First-principles data

| formula | space group | case | method | result | experimental value |
|---|---|---|---|---|---|
| tetragonal CdLi2SiSe4 | I-4 | - | GGA-PBEsol | theoretical lowest direct band-gap energy E_dir 2.463 eV | - |
| hcp lithium | P6_3/mmc | - | GGA-PBEsol | density of electronic states g(E) within roughly 0.2 eV on either side of the Fermi level 0.490 states/eV per atom | - |
| thortveitite-type magnesium pyroarsenate | - | - | GGA-PBEsol | V/N 11.9 Å^3/atom | volume 11.77 Å³/atom (diffraction) |
| tetragonal In2PAs | P-4m2 | uniaxial strain ε = +2.25% along [001] | revPBE+D3(BJ) | energy relative to the unstrained structure 1.963 meV per atom; uniaxial stress (+ tensile, − compressive) 1.159 GPa | - |